- fluorite CdF<sub>2</sub> (space group Fm-3m, no. 225): PBEsol atomic volume 13.2 Å³ per atom; vs measured: volume = 13.03 Å³/atom (diffraction)
- WMoS2Se2 (space group Pm): r²SCAN+D3(BJ) atomic volume 19.3 Å³ per atom
- Ge-IV: PBE atomic volume 22.6 Å³ per atom; vs measured: Ge (Fd-3m): volume = 22.63 Å³/atom (diffraction)
- hexagonal SnPtLu (space group P-62m, no. 189): r2SCAN atomic volume 20.9 Å³ per atom
- trigonal MgSr<sub>2</sub>H<sub>6</sub> (space group P-3m1, no. 164): PET-OMAD-S (machine-learned potential) atomic volume 11.6 Å³ per atom
- orthorhombic CoFeB<sub>2</sub> (space group Pmc2<sub>1</sub>, no. 26): MACE-MPA-0 (machine-learned potential) atomic volume 7.7 Å³ per atom
- HfTiSi2 (space group P21/m): PBE atomic volume 16.2 Å³ per atom
- wurtzite InP (space group P63mc): PBE atomic volume 26.7 Å³ per atom; vs measured: InP (F-43m): volume = 25.03 Å³/atom (diffraction)
- NbMoSi4 (space group Cmmm): PBE atomic volume 14.2 Å³ per atom
- cubic Al<sub>3</sub>InAs<sub>4</sub> (space group P-43m, no. 215): PBE atomic volume 24.9 Å³ per atom
- monoclinic AlScIn<sub>4</sub>N<sub>6</sub> (space group Cm, no. 8): PBE atomic volume 14.8 Å³ per atom
- orthorhombic Al<sub>3</sub>Ni<sub>4</sub>CoSi<sub>2</sub> (space group Amm2, no. 38): MACE-MPA-0 (machine-learned potential) atomic volume 11.5 Å³ per atom